First-principles data

Li3Sb in Fm-3m, +3% biaxial strain in the (001) plane / evGW0@PBEsol / computed band gap 1.14 eV [experimental value: unstrained Li3Sb (β, Fm-3m): band gap = 1.25 eV]
Cd3 Te5 Zn2 in R3m, rhombohedral / HSE / computed band gap 1.60 eV [experimental value: Zn0.40Cd0.60Te (alloy, F-43m): band gap = 1.84 eV (film, 4.5 K, exciton photoluminescence plus binding energy)]